Simulation summary

At the r2SCAN meta-GGA level, HfNaRbF6 (#163) shows a Vzz at the Rb nucleus of -1.33 ×10²¹ V/m², a quadrupole asymmetry parameter for rubidium of 0.00, an absolute value of the nuclear quadrupole coupling constant of rubidium of 4.28 MHz, a highest-frequency Rb NQR line of 2.14 MHz, a Vzz at the Na nucleus of 0.42 ×10²¹ V/m² and a quadrupole asymmetry parameter for sodium of 0.00.

According to HSE06 hybrid DFT, sodium tetrachloromercurate(II) (#65) has a calculated bandgap energy of 3.74 eV.

According to r2SCAN shifted to the HSE06 gap, CaMgSiO4 (Pnma) has a lowest photon energy with direct absorption coefficient α_dir ≥ 1 μm⁻¹ of 7.12 eV, a calculated offset of the absorption onset above the band gap of 0.46 eV, a lowest photon energy with direct absorption coefficient α_dir ≥ 10 μm⁻¹ of 7.89 eV, a direct-transition absorption coefficient α(589 nm) of 0.00 per μm and an ideal solar cell efficiency for a 0.5 μm thick absorber with direct absorption only of 0.0 %.

At the r2SCAN+U shifted to the HSE06 gap level, Mn2Ti3WP6O24 (#146) shows a long-wavelength limit of the optical refractive index n∞ of 1.92, an ε_inf of 3.69, a real refractive index (589 nm) of 1.77, a Δn(λ → ∞) of 0.192, an optical anisotropy Δn (589 nm) of 0.246 and a lowest photon energy with direct absorption coefficient α_dir ≥ 1 μm⁻¹ of 1.11 eV.

According to r2SCAN+rVV10, Cs2RuO3 (P-62c) has an average volume of cesium atoms by Bader partitioning of 38.2 Å^3, an average volume of ruthenium atoms by Bader partitioning of 25.0 Å^3 and an average volume of oxygen atoms by Bader partitioning of 19.5 Å^3.

According to r2SCAN meta-GGA, PtY4 (#87) has an average volume of yttrium atoms by Bader partitioning of 26.3 Å^3 and an average volume of platinum atoms by Bader partitioning of 37.6 Å^3.

At the r2SCAN meta-GGA level, AmNa2AtO6 (#148) shows an E_hull of 46 meV per atom, a ρ of 7.07 g/cm^3 and a spin-orbit-corrected formation energy per atom of -1.624 eV/atom.

According to r2SCAN shifted to the HSE06 gap, Pd2Li6O7 (#2) has a n at 589 nm along the indicatrix axis 4° from the crystallographic c axis of 2.47, a refractive index for 589 nm light polarised at an angle of 29° to the b-axis of 2.59 and a n (λ = 589 nm, E at 35° to a) of 2.86.

According to r2SCAN meta-GGA, copper(II) molybdate (#2) has a hole mass mh at 16° off the b-axis of 8.7 mₑ and a mh at 11° to [001] of 14 mₑ.

According to r2SCAN meta-GGA, Ga3AgTi5 (#193) has a net magnetic moment μ of 0.16 μ_B/atom.

According to r2SCAN+rVV10, CuS2Cl6 (#2) has a nearest-neighbour bond length d(S–Cl) of 2.02 Å and a nearest-neighbour bond length d(Cu–Cl) of 2.25 Å.

At the r2SCAN meta-GGA level, Al2CoTi (#123) shows a maximum local spin magnetic moment μ_spin within a sphere of 0.80 Bohr magnetons.

At the r2SCAN meta-GGA level, PtTbGe2 (#71) shows a cell volume per atom of 19.3 Å3/atom. In the lab, it shows a volume of 19.14 Å³/atom (diffraction).

According to r2SCAN meta-GGA, α-tantalum hemicarbide (#164) has a DOS(EF) of 0.21 per eV per atom.

At the HSE06 hybrid DFT level, CaSr2BaSb2O (#107) shows a calculated Eg (direct) of 1.48 eV, a calculated electronic band gap Eg with SOC included of 1.27 eV and a calculated lowest direct energy gap with spin–orbit effects of 1.27 eV.

According to r2SCAN meta-GGA, Sr2RhPdN (P4/mmm) has a cell volume per atom of 21.6 Å3/atom.

At the r2SCAN meta-GGA level, pyrochlore Ru2Hg2O7 shows a maximum local spin magnetic moment μ_spin within a sphere of 1.30 Bohr magnetons and an energy of the most stable non-altermagnetic spin configuration with respect to the most stable altermagnetic one of -16 meV per magnetic atom.

According to r2SCAN+U+rVV10, MnGe2Cl6 (#12) has a cell volume per atom of 23.4 Å3/atom.

At the r2SCAN+rVV10 level, PaBa2RbS5 (#71) shows an average Bader charge of Rb of 0.86 e, an average Bader charge of Ba of 1.49 e, an average Bader charge of Pa of 2.33 e and an average Bader charge of S of -1.23 e.

According to r2SCAN meta-GGA, Ni3Cr2B6 (#38) has a Cr 3d partial density of states at the Fermi level per eV per Cr atom of 1.22, a Ni 3d partial density of states at the Fermi level per eV per Ni atom of 0.55 and a B 2p partial density of states at the Fermi level per eV per B atom of 0.14.

At the r2SCAN meta-GGA level, Au2Ti4CN (#164) shows a free-carrier plasma energy without interband screening of 3.05 eV, an unscreened plasma energy (minimum over polarisation directions) of 2.64 eV, a lowest bulk plasmon energy of 11.74 eV, a solar absorptance of an opaque sample of 42 %, a luminous transmittance of a 10 nm thick film of 26 % and a width of the hyperbolic frequency range of 0.00 eV.

According to r2SCAN+rVV10, La4SnSbS2 (P2/m) has an ε2^inter(3 eV) of 7.7 and an ε2^inter(5 eV) of 6.7.

According to r2SCAN meta-GGA, Al2GaY (#123) has a bulk modulus K of 77 GPa.

At the r2SCAN+rVV10 shifted to the HSE06 gap level, KRbSe2 (#189) shows a refractive index at 589 nm (E ⊥ c) of 1.83 and an index of refraction along c at a wavelength of 589 nm of 2.29.